We ran r²SCAN on strontium osmium bismuth oxide (Sr₂OsBiO₆) (space group R3̄) (on the lattice of Ba2OsBiO6) and found that its elastic constant C44 is 39.60 GPa, its largest spin moment on one atom is 2.172 μB, its Poisson's ratio (Hill average) is 0.329, its longitudinal speed of sound in a polycrystal is 4.677 km/s, its transverse speed of sound in a polycrystal is 2.362 km/s and its elastic Debye temperature is 316.6 K.
When H4Pb2CuO4I2 (space group P4mm) is calculated with PBEsol+U, the largest spin moment on one atom is 0.692 μB.
We ran r²SCAN on hexagonal La₂O₂S (space group P3̄m1) (-1% uniaxial strain along [1-100]) and found that its volume is 19.7 Å³/atom. Experimentally, unstrained La2O2S (P-3m1) has a volume of 19.70 Å³/atom (diffraction).
When ZnLi2SiTe4 (space group I-42m) is calculated with HSE (remark: doubtful), the hole mass (harmonic mean over directions) is 0.795 m_e.
When Mn5B2 (space group C2/c) (+3% uniaxial strain along [010], other dimensions held) is calculated with HSE (remark: doubtful: the result may owe much to the strain of another method's geometry), the net magnetic moment is 2.17 μB/atom.
When CdMnSSe (space group Pmm2) (spins ferromagnetic) is calculated with HSE, the calculated band gap is 1.63 eV.
When Mo₄AlGeC₂ (space group P6̄m2) is calculated with GGA-PBEsol, the volume is 13.1 Å³/atom.
We ran rVV10 on the Rh-Pd-In compound RhPdIn₂ (space group Pm3̄m) and found that its density of states within about 0.4 eV of the Fermi level is 0.554 states/eV per atom.
We ran LDA+U on cadmium nickel oxide (CdNiO₂) (space group Pmmm) (on the lattice of MgNiO2) and found that its net magnetic moment is 0.00 μB/atom.
We ran DFT-LDA on RhTeCl (space group C2/m) and found that its hole mass (harmonic mean over directions) is 1.137 m_e.
We ran r²SCAN+D3(BJ) on C₁₄H₁₆Cl₂N₂O₆ (space group P1̄) (at 2 GPa) and found that its longest distance from N to its first shell of neighbours is 1.018 Å and its change in volume is -10.26 %.
We ran EAM (force field) on TiTa2Mo4 (space group C2/m) and found that its shear modulus (Hill average) is 92.48 GPa, its Young's modulus (Hill average) is 242.6 GPa, its Poisson's ratio (Hill average) is 0.311, its longitudinal speed of sound in a polycrystal is 5.426 km/s, its transverse speed of sound in a polycrystal is 2.839 km/s and its elastic Debye temperature is 372.1 K.
We ran GLLB-SC on delafossite ScCuO₂ (space group R3̄m) and found that its calculated smallest direct gap is 4.886 eV. Experimentally, it has an optical gap of 3.88 eV (3-layer polytype, powder, UV-vis absorption spectra).
We ran PET-OMat-S (machine-learned potential) on W (space group Im3̄m) and found that its longitudinal speed of sound in a polycrystal is 5.052 km/s, its transverse speed of sound in a polycrystal is 2.740 km/s and its elastic Debye temperature is 359.9 K. Experimentally, it has a longitudinal speed of sound of 5.22 km/s (polycrystal, 295 K), a transverse speed of sound of 2.88 km/s and a Debye temperature of 315 K (calorimetric, fit at T near theta/2).
When PuPd (space group Pnma) is calculated with WC, the net magnetic moment is 2.79 μB/atom.
We ran r²SCAN on V3Co2Pt (space group P4/mmm) (remark: doubtful) and found that its shear modulus (Hill average) is 97.85 GPa, its Young's modulus (Hill average) is 260.0 GPa, its elastic constant C33 is 393.7 GPa, its Poisson's ratio (Hill average) is 0.328, its longitudinal speed of sound in a polycrystal is 6.050 km/s and its transverse speed of sound in a polycrystal is 3.058 km/s.
We ran vdW-DF-C09 on lead bismuth sulfide (PbBi₂S₄) (space group R3̄m) (-2% biaxial strain in the (0001) plane) and found that its volume is 25.2 Å³/atom. In experiments on unstrained PbBi2S4 (Pnma), the volume is 25.19 Å³/atom (diffraction).
When the Co-Pb compound Co₂Pb₅ (space group R3̄m) is calculated with r²SCAN, the bulk modulus is 68 GPa.
When rubidium lithium molybdenum oxide (RbLiMoO₄) (space group P6₃) is calculated with GW (G₀W₀@HSE06), the calculated smallest direct gap is 7.335 eV.
We ran MVS on Cr2Fe (space group P-3m1) and found that its density of states within about 0.2 eV of the Fermi level is 0.713 states/eV per atom, its mean Fermi velocity is 3.630 10⁵ m/s, its spin polarisation near the Fermi level is 39.00 % and its largest spin moment on one atom is 2.577 μB.
When lead tin selenide (Pb₄SnSe₅) (space group R3̄m) (at 4.5 GPa) is calculated with r²SCAN (remark: doubtful: the gap is so narrow that the bands may be crossed or inverted), the calculated band gap is 0.14 eV.
We ran r²SCAN+rVV10 on the Sr-Mg-Pb compound Sr₂MgPb₃ (space group Cm) and found that its volume is 31.9 Å³/atom.
We ran GGA-PBEsol on barium aluminum zirconium oxide (BaAl₂ZrO₆) (space group I4̄2m) and found that its hole mass (harmonic mean over directions) is 0.984 m_e.
We ran MACE-MPA-0 (machine-learned potential) on Y₄AsP₂Sb (space group Imma) (Imma order with 46% unlike pairs) and found that its volume is 25.0 Å³/atom.